DFT results

According to HSE06, GaSnSbTe4 (space group R3m) (remark: doubtful: it includes the strain energy of another functional's geometry) has an E_form of -0.18 eV atom⁻¹.

According to HSE06, HfWGe2Si2 (space group P4mm) has a calculated energy band gap of 0.00 eV.

According to PBEsol, TiIr (space group Cmmm) (-0.75% biaxial strain in the (001) plane) has a volume of 14.4 Å3/atom. In experiments on unstrained TiIr (P4/mmm), the volume is 14.74 Å³/atom (diffraction).

At the r²SCAN level, HfTa2MoO6 (space group R3) shows a volume of 11.7 Å3/atom.

According to PET-OMAD-S (machine-learned potential), Mg2CuGaSe4 (space group I-42m) has a modulus of rigidity (Hill average) of 19.58 GPa, a VRH Young's modulus of 52.48 GPa, an elastic stiffness constant C11 of 69.89 GPa, an elastic stiffness constant C12 of 46.09 GPa, an elastic stiffness constant C13 of 46.67 GPa and an elastic stiffness constant C33 of 73.52 GPa.

At the WC level, Mg2YSi2 (space group P4/mmm) (biaxial ε∥ = +0.8%, (001) plane) shows a volume of 20.0 Å3/atom.

According to PBEsol+DMFT, Ti2WSi6 (space group C222) has a largest long-lived d-shell local moment in the paramagnetic state of 0.075 μB, a largest instantaneous d-shell magnetic moment of 1.638 μB and a quasiparticle mass renormalisation of 1.068.

According to rVV10, MnNiPdO6 (space group P312) has a volume of 10.8 Å3/atom.

At the PET-MAD-S 1.6+D3(BJ) (machine-learned potential) level, BSCl (space group P21/m) shows an E_form of -0.81 eV atom⁻¹.

According to r²SCAN, NaNdSe2 (space group R-3m) has a calculated energy band gap of 1.50 eV.

According to r²SCAN, CeCoGe3 (space group I4mm) (uniaxially strained by +0.5% along [100]) (remark: without LO-TO splitting) has a highest phonon wavenumber at q = 0 (without LO–TO splitting) of 301 cm⁻¹.

At the HSE06+D3(BJ) level, Ta3S2 (space group I4/mmm) (remark: doubtful: this method may have relaxed the cell to another structure than the given one) shows a min. optical phonon freq. at Γ (imag. as negative) of 83.58 cm⁻¹.

According to r²SCAN, MoGa (space group Cmcm) has a volume of 15.0 Å3/atom.

According to OFR2, ScCu4In (space group F-43m) (uniaxially strained by +2.4% along [001]) has a near-Fermi-level density of states (DOS, window half-width ≈ 0.2 eV) of 0.108 states/eV per atom, a strain energy Es of 3.209 meV/atom and an axial stress under uniaxial loading (tensile positive) of 3.370 GPa.

At the HSE06+D3 level, H4SnNCl3 (space group R3) (at a pressure of 3 GPa) shows a unit cell dimension a of 7.178 Å, a lattice constant c of 10.29 Å, a density of 2.639 g/cm3, an average nearest-neighbor distance of 1.592 Å, a minimum distance from Cl to its nearest neighbors of 2.178 Å and a longest Cl bond length in the first coordination shell of 2.178 Å.

At the PET-OMat-S+D3(BJ) (machine-learned potential) level, GaAl4BAs6 (space group Cm) shows an E_form of -0.23 eV atom⁻¹.

At the PBEsol level, ordered Mg0.6Zn0.4S (space group C2/m) shows an ε(0) of 34.7.

According to PBEsol, HfTi2Ga (space group Pmmm) has a density of 8.388 g/cm3, an average nearest-neighbor distance of 2.792 Å, a unit cell dimension a of 3.010 Å, a b lattice parameter of 3.637 Å, a lattice constant c of 6.220 Å and a mean bond length between the Ga site and its 12 nearest neighbours of 2.857 Å.

According to PET-OMat-S+D3(BJ) (machine-learned potential), orthorhombic Sb2Se3 (space group Pnma) ((100)-plane biaxial strain: -3%, cell clamped out of plane) has a min. optical phonon freq. at Γ (imag. as negative) of 25.62 cm⁻¹.

At the HSE06 level, ScNbMoGa (space group P4mm) (biaxial ε∥ = +0.5%, (110) plane) shows a calculated energy band gap of 0.00 eV.

According to r²SCAN, Sn2PtTe6 (space group P-3m1) (remark: doubtful) has a near-Fermi-level density of states (DOS, window half-width ≈ 0.2 eV) of 0.301 states/eV per atom.

At the MS2 level, MgPtCuPb (space group F-43m) shows a near-Fermi-level density of states (DOS, window half-width ≈ 0.2 eV) of 0.284 states/eV per atom and an average vF of 8.603 10⁵ m/s.

At the HSE06 level, RbNaZnO2 (space group I4mm) shows an electron band mass of 0.52 mₑ.

According to LDA, MgAl2S4 (space group R-3m) has an E_form of -1.29 eV atom⁻¹.